First-principles data

Q: What does PBEsol on HSE06 bands + spin-orbit coupling give for ZnSnP₂ (zinc tin diphosphide) (P-4m2) (remark: doubtful)?
A: The mean mobility of electrons over crystal directions at 300 K is 1218 cm²/(V s), the in-plane (basal) electron mobility at 300 K is 1195 cm²/(V s), the electron mobility parallel to c at 300 K is 1264 cm²/(V s), the electron mobility μn (avg. in strained plane, T = 300 K) is 1195 cm²/(V s), the out-of-plane electron mobility at 300 K under in-plane strain is 1264 cm²/(V s) and the orientation-averaged mobility of holes at 300 K is 238.3 cm²/(V s).
As measured, ZnSnP2 (I-42d) has a hole mobility of 55 cm²/(V s) (295 K).

Task: estimate the PBEsol on HSE06 bands + spin-orbit coupling result for wurtzite boron monophosphide (-0.8% axial strain in the [11-20] direction) (remark: doubtful).
Answer: mean mobility of electrons over crystal directions at 300 K 3648 cm²/(V s), electron mobility along the stress direction at 300 K 2948 cm²/(V s), average electron mobility perpendicular to the stress at 300 K 3999 cm²/(V s), orientation-averaged mobility of holes at 300 K 2993 cm²/(V s) and average μh normal to the stress axis at 300 K 2022 cm²/(V s)
Experiment gives unstrained BP (F-43m) an electron mobility of 40 cm²/(V s) (300 K) and a hole mobility of 500 cm²/(V s) (300 K, drift mobility, purest material).

Task: estimate the PBEsol on HSE06 bands + spin-orbit coupling result for B1 calcium monotelluride (biaxially strained by +3% in the (110) plane).
Answer: mean mobility of electrons over crystal directions at 300 K 67.39 cm²/(V s), electron mobility μn (avg. in strained plane, T = 300 K) 65.69 cm²/(V s), out-of-plane electron mobility at 300 K under in-plane strain 70.77 cm²/(V s), orientation-averaged mobility of holes at 300 K 69.37 cm²/(V s), mean in-plane hole mobility at 300 K (plane of strain) 54.15 cm²/(V s) and p-type carrier mobility at 300 K, perpendicular to the plane of applied strain 99.83 cm²/(V s)

Task: estimate the PBEsol on HSE06 bands + spin-orbit coupling result for HfPtSi (F-43m) (-1% uniaxial strain along [001]).
Answer: mean mobility of electrons over crystal directions at 300 K 56.29 cm²/(V s), electron mobility along the stress direction at 300 K 48.78 cm²/(V s), average electron mobility perpendicular to the stress at 300 K 60.04 cm²/(V s), orientation-averaged mobility of holes at 300 K 141.1 cm²/(V s), hole mobility parallel to the applied stress at 300 K 149.2 cm²/(V s) and average μh normal to the stress axis at 300 K 137.1 cm²/(V s)

Task: estimate the PBEsol on HSE06 bands + spin-orbit coupling result for YScIn2N4 (P2/m) (remark: doubtful).
Answer: mean mobility of electrons over crystal directions at 300 K 610.6 cm²/(V s), electron mobility μn (avg. in strained plane, T = 300 K) 598.9 cm²/(V s), out-of-plane electron mobility at 300 K under in-plane strain 633.8 cm²/(V s), orientation-averaged mobility of holes at 300 K 85.55 cm²/(V s), mean in-plane hole mobility at 300 K (plane of strain) 82.36 cm²/(V s) and p-type carrier mobility at 300 K, perpendicular to the plane of applied strain 91.91 cm²/(V s)

Task: estimate the PBEsol on HSE06 bands + spin-orbit coupling result for YScGaN3 (P3m1) (+0.5% uniaxial strain along [1-100]).
Answer: mean mobility of electrons over crystal directions at 300 K 269.9 cm²/(V s), electron mobility along the stress direction at 300 K 251.9 cm²/(V s), average electron mobility perpendicular to the stress at 300 K 278.9 cm²/(V s), orientation-averaged mobility of holes at 300 K 129.2 cm²/(V s), hole mobility parallel to the applied stress at 300 K 56.77 cm²/(V s) and average μh normal to the stress axis at 300 K 165.4 cm²/(V s)

Task: estimate the PBEsol on HSE06 bands + spin-orbit coupling result for HfZrN₂O (I4mm) (+1.5% axial strain in the [110] direction).
Answer: mean mobility of electrons over crystal directions at 300 K 183.1 cm²/(V s), electron mobility along the stress direction at 300 K 269.3 cm²/(V s), average electron mobility perpendicular to the stress at 300 K 140.1 cm²/(V s), orientation-averaged mobility of holes at 300 K 82.09 cm²/(V s), hole mobility parallel to the applied stress at 300 K 78.14 cm²/(V s) and average μh normal to the stress axis at 300 K 84.07 cm²/(V s)

Q: What does PBEsol on HSE06 bands + spin-orbit coupling give for B4 zinc monoxide?
A: The mean mobility of electrons over crystal directions at 300 K is 355.6 cm²/(V s), the in-plane (basal) electron mobility at 300 K is 384.8 cm²/(V s), the electron mobility parallel to c at 300 K is 297.2 cm²/(V s), the electron mobility μn (avg. in strained plane, T = 300 K) is 341.0 cm²/(V s) and the out-of-plane electron mobility at 300 K under in-plane strain is 384.8 cm²/(V s).
When it is measured, the electron mobility is 200 cm²/(V s) (wurtzite, bulk), the electron mobility is 150 cm²/(V s) (in the basal plane) and the electron mobility is 167 cm²/(V s) (hexagonal, single crystal, 9.3e+16 carriers per cm³, along c, Hall mobility, hydrothermal, n-type).

Task: estimate the PBEsol on HSE06 bands + spin-orbit coupling result for InB₃N₄ (Cm) (biaxially strained by +1% in the (001) plane).
Answer: mean mobility of electrons over crystal directions at 300 K 120.1 cm²/(V s), electron mobility μn (avg. in strained plane, T = 300 K) 93.12 cm²/(V s), out-of-plane electron mobility at 300 K under in-plane strain 174.1 cm²/(V s), orientation-averaged mobility of holes at 300 K 14.06 cm²/(V s), mean in-plane hole mobility at 300 K (plane of strain) 19.26 cm²/(V s) and p-type carrier mobility at 300 K, perpendicular to the plane of applied strain 3.655 cm²/(V s)

Task: estimate the PBEsol on HSE06 bands + spin-orbit coupling result for InBNAs (Amm2).
Answer: mean mobility of electrons over crystal directions at 300 K 243.1 cm²/(V s) and orientation-averaged mobility of holes at 300 K 104.5 cm²/(V s)

Q: What does PBEsol on HSE06 bands + spin-orbit coupling give for MgZn₂S₃ (P3m1) (biaxially strained by -0.5% in the (0001) plane)?
A: The mean mobility of electrons over crystal directions at 300 K is 352.1 cm²/(V s), the electron mobility μn (avg. in strained plane, T = 300 K) is 356.2 cm²/(V s), the out-of-plane electron mobility at 300 K under in-plane strain is 343.7 cm²/(V s), the orientation-averaged mobility of holes at 300 K is 23.43 cm²/(V s), the mean in-plane hole mobility at 300 K (plane of strain) is 32.09 cm²/(V s) and the p-type carrier mobility at 300 K, perpendicular to the plane of applied strain is 6.123 cm²/(V s).

Q: What does PBEsol on HSE06 bands + spin-orbit coupling give for alpha-molybdenum(IV) telluride (-0.5% axial strain in the [0001] direction) (remark: doubtful)?
A: The mean mobility of electrons over crystal directions at 300 K is 152.2 cm²/(V s) and the electron mobility along the stress direction at 300 K is 161.1 cm²/(V s).

Q: What does PBEsol on HSE06 bands + spin-orbit coupling give for Sr₂AuP (R-3m)?
A: The mean mobility of electrons over crystal directions at 300 K is 221.4 cm²/(V s), the in-plane (basal) electron mobility at 300 K is 205.6 cm²/(V s) and the electron mobility parallel to c at 300 K is 253.0 cm²/(V s).

Task: estimate the PBEsol on HSE06 bands + spin-orbit coupling result for ScInAl2N4 (C2/m) (+1% biaxial strain in the (001) plane).
Answer: mean mobility of electrons over crystal directions at 300 K 163.8 cm²/(V s), electron mobility μn (avg. in strained plane, T = 300 K) 210.0 cm²/(V s) and out-of-plane electron mobility at 300 K under in-plane strain 71.36 cm²/(V s)

Task: estimate the PBEsol on HSE06 bands + spin-orbit coupling result for half-Heusler ZrRhSb.
Answer: mean mobility of electrons over crystal directions at 300 K 31.03 cm²/(V s), electron mobility μn (avg. in strained plane, T = 300 K) 31.03 cm²/(V s), out-of-plane electron mobility at 300 K under in-plane strain 31.03 cm²/(V s), orientation-averaged mobility of holes at 300 K 150.9 cm²/(V s), mean in-plane hole mobility at 300 K (plane of strain) 150.9 cm²/(V s) and p-type carrier mobility at 300 K, perpendicular to the plane of applied strain 150.9 cm²/(V s)

Task: estimate the PBEsol on HSE06 bands + spin-orbit coupling result for Rb₂PtSe₂ (Immm).
Answer: mean mobility of electrons over crystal directions at 300 K 15.54 cm²/(V s)